GGA-PBEsol run on Sr2MgCd2 intermetallic (space group Immm) finished: average volume per atom = 31.1 A^3/atom
r²SCAN+rVV10 run on CsCuICl2 (space group I4/mcm) finished: average volume per atom = 30.3 A^3/atom
r²SCAN run on Zr4Ni4Pb3Bi intermetallic (space group I-42m) finished: average volume per atom = 19.9 A^3/atom
r²SCAN+rVV10 run on As2TeS2 (space group P2_1/c) finished: average volume per atom = 25.9 A^3/atom
r²SCAN+rVV10 run on CsSnCl3 (caesium tin chloride) (space group R3m) finished: average volume per atom = 34.0 A^3/atom; vs measured: CsSnCl3 (Pm-3m): volume = 33.35 Å³/atom (diffraction)
r²SCAN+rVV10 run on Ba3Ag2Te6 (space group Imm2) finished: average volume per atom = 33.2 A^3/atom
r²SCAN+rVV10 run on Zr5AlSb2 (space group I4/mcm) finished: average volume per atom = 21.4 A^3/atom
r²SCAN run on LiCa2NiN2 (space group Pmmm) finished: average volume per atom = 15.1 A^3/atom
r²SCAN+rVV10 run on CsCl3 (space group R-3m) finished: average volume per atom = 30.6 A^3/atom
r²SCAN run on TiTcSi4 (space group Cmmm) finished: average volume per atom = 13.2 A^3/atom
r²SCAN run on silver zinc fluoride (AgZnF3) (space group Pm-3m) finished: average volume per atom = 12.7 A^3/atom; vs measured: volume = 11.77 Å³/atom (diffraction)
r²SCAN run on PdCdBi intermetallic (space group F-43m) finished: average volume per atom = 23.3 A^3/atom
BEEF-vdW run on AgBa2PF2 (space group P63/mmc) finished: average volume per atom = 24.1 A^3/atom
r²SCAN run on Sc3B4S (space group R-3m) finished: average volume per atom = 11.8 A^3/atom
r²SCAN run on actinium scandium oxide (AcScO3) (space group Pnma) finished: average volume per atom = 13.9 A^3/atom
r²SCAN+rVV10 run on Sr2SiSe4 (space group P2_1) finished: average volume per atom = 27.7 A^3/atom
r²SCAN+rVV10 run on potassium lithium titanium sulfide (KLi3TiS4) (space group P-43m) finished: average volume per atom = 25.0 A^3/atom
r²SCAN run on K2Lu3O(PO4)3 (space group P6_3/m) finished: average volume per atom = 12.5 A^3/atom
r²SCAN+rVV10 run on RbBiCl3F (space group Pmma) finished: average volume per atom = 27.5 A^3/atom
r²SCAN+rVV10 run on CsCl-type PdBe finished: average volume per atom = 11.0 A^3/atom; vs measured: volume = 11.13 Å³/atom (diffraction)
r²SCAN run on potassium nickel arsenide (KNi2As2) (space group I4/mmm) finished: average volume per atom = 20.1 A^3/atom
rev-vdW-DF2 run on magnesium beryllium bromide (MgBeBr4) (space group C2/m) finished: average volume per atom = 26.1 A^3/atom
r²SCAN run on Ra2BaI3F3 (space group P4/nmm) finished: average volume per atom = 30.7 A^3/atom
GGA-PBEsol run on Na2SnBi (space group P4/mmm) finished: average volume per atom = 26.7 A^3/atom
r²SCAN run on Pd3HgTlPb intermetallic (space group P-6m2) finished: average volume per atom = 21.5 A^3/atom
r²SCAN run on barium copper arsenide (BaCu6As2) (space group P4/mmm) finished: average volume per atom = 16.9 A^3/atom
GGA-PBE run on lithium silicide (Li4Si) (space group I4/mmm) finished: average volume per atom = 15.1 A^3/atom
r²SCAN+D4 run on LiCuS (space group Cmcm) finished: average volume per atom = 16.7 A^3/atom
r²SCAN run on ZrVGe (space group I4/mmm) finished: average volume per atom = 17.1 A^3/atom
r²SCAN+rVV10 run on WO2F2·H2O (space group Pmn2_1) finished: average volume per atom = 12.4 A^3/atom
HSE06+D3 run on ScO(OH) (scandium oxide hydroxide) (space group Cmc2_1) finished: average volume per atom = 10.3 A^3/atom
r²SCAN run on NbRuB (space group P-62m) finished: average volume per atom = 12.2 A^3/atom